With PBEsol, we obtain for WMoRhPt (Pmmm) (remark: without LO-TO splitting) a highest-frequency Γ mode without LO–TO splitting of 213 cm-1.
Calculations on Sr2PtH4 (I4/mmm) (+2% biaxial strain in the (001) plane) with PBEsol (remark: without LO-TO splitting) yield a highest-frequency Γ mode without LO–TO splitting of 1997 cm-1.
In the lab, unstrained SrWO4 (I41/a) shows a highest zone-centre phonon of 921 cm⁻¹ (room-temperature Raman scattering). Calculations on scheelite strontium tungsten oxide (uniaxial strain ∥ [110]: +1.6%) with PBEsol (remark: without LO-TO splitting) yield a highest-frequency Γ mode without LO–TO splitting of 913 cm-1.
With r2SCAN+rVV10, we obtain for AlBN2 (Pm) (+1.2% isotropic strain within the (100) plane) (remark: without LO-TO splitting) a highest-frequency Γ mode without LO–TO splitting of 1425 cm-1.
Calculations on Ga2BiSbO8 (Cmmm) with SevenNet-0 (machine-learned potential) (remark: without LO-TO splitting) yield a highest-frequency Γ mode without LO–TO splitting of 682 cm-1.
Calculations on Sn2Pb3Si3 (Cmm2) (+1% biaxial strain in the (001) plane) with PET-MAD-S 1.6 (machine-learned potential) (remark: without LO-TO splitting) yield a highest-frequency Γ mode without LO–TO splitting of 388 cm-1.
Experimentally, InN (F-43m) has a highest zone-centre phonon of 457 cm⁻¹ (film, Raman scattering). With r²SCAN, we obtain for cubic indium mononitride (-1.5% isotropic strain within the (110) plane) (remark: without LO-TO splitting) a highest-frequency Γ mode without LO–TO splitting of 475 cm-1.
With HSE06, we obtain for ZrTiAg (P4/mmm) (remark: without LO-TO splitting) a highest-frequency Γ mode without LO–TO splitting of 268 cm-1.
Calculations on ordered In0.5Al0.5Zr3 (P4/mmm) with HSE06 (remark: without LO-TO splitting) yield a highest-frequency Γ mode without LO–TO splitting of 254 cm-1.
Calculations on Ruddlesden–Popper Sr4Ti3O10 (-1.6% isotropic strain within the (110) plane) with r²SCAN (remark: without LO-TO splitting) yield a highest-frequency Γ mode without LO–TO splitting of 783 cm-1.
With HSE06, we obtain for molybdenum(III) bromide (MoBr3) (R-3c) (remark: not the ground state; without LO-TO splitting) a highest-frequency Γ mode without LO–TO splitting of 220 cm-1.
With LDA, we obtain for D022 tantalum trialuminide (+2.25% shear deformation between [100] and [001]) (remark: without LO-TO splitting) a highest-frequency Γ mode without LO–TO splitting of 373 cm-1.
With HSE06, we obtain for ordered Lu2Se2.5S0.5 (Pm) (remark: without LO-TO splitting) a highest-frequency Γ mode without LO–TO splitting of 285 cm-1.
With LDA, we obtain for plumbous oxide (PbO) (P63/mmc) (remark: without LO-TO splitting) a highest-frequency Γ mode without LO–TO splitting of 374 cm-1.
Experimentally, ScN (Fm-3m) has a highest zone-centre phonon of 340.7 cm⁻¹ (film, spectroscopic ellipsometry). With PBEsol, we obtain for rock-salt scandium(III) nitride (-3% isotropic strain within the (110) plane) (remark: without LO-TO splitting) a highest-frequency Γ mode without LO–TO splitting of 406 cm-1.
With r²SCAN, we obtain for GaAlNAs (Pmn21) (remark: without LO-TO splitting) a highest-frequency Γ mode without LO–TO splitting of 660 cm-1.